Computed values

When Cs2Li2SiO4 (P-1) is measured, a = 5.581 Å (powder, Guinier-Simon X-ray diffraction, on the paper's own axes).
Q: What does DFT-PBE give for Cs$_2$Li$_2$SiO$_4$ in P$\bar{1}$?
A: The cell parameter a is 5.598 angstrom, the unit-cell parameter b is 5.802 angstrom, the c-axis length is 9.518 angstrom, the ρ is 4.120 g/cm^3, the average nearest-neighbor distance is 2.020 angstrom and the avg. distance from Li to its 4 NNs is 2.016 angstrom.